CHGNet 0.3.0 (machine-learned potential) predicts that orthorhombic CoMnSi has a V/N of 11.9 Å^3/atom. Experimentally, it has a volume of 12.27 Å³/atom (diffraction).
r²SCAN+D3(BJ) gives ordered Al0.75In0.25Se in P1 a V/N of 26.4 Å^3/atom.
DFT (r2SCAN) predicts that Cd6S4TeSe in Cm has a V/N of 22.2 Å^3/atom.
r²SCAN+D3(BJ) predicts that ordered Hf0.5Zr0.5S2 in C2/m has a V/N of 22.5 Å^3/atom.
DFT-PBE gives theta-tantalum mononitride a V/N of 10.9 Å^3/atom. Measurements on it find a volume of 10.78 Å³/atom (diffraction).
PBEsol+D3(BJ) predicts that GeSe6Sn2 in P-31m has a V/N of 22.9 Å^3/atom.
PET-OMAD-S (machine-learned potential) predicts that Al3In2N9Sc3Y in P31m has a V/N of 10.8 Å^3/atom.
DFT-PBEsol gives CN2Zr3 in P6_322 a V/N of 12.1 Å^3/atom.
DFT-PBE predicts that Pb4S2SeTe in P2/m has a V/N of 29.8 Å^3/atom.
SevenNet-0 (machine-learned potential) predicts that AgAl2Cu in P-6m2 has a V/N of 15.6 Å^3/atom.
PBE+D3(BJ) predicts that AlGaIn2Sb4 in I-4 has a V/N of 32.0 Å^3/atom.
revPBE gives HfZrTi6N8 in Amm2 a V/N of 10.5 Å^3/atom.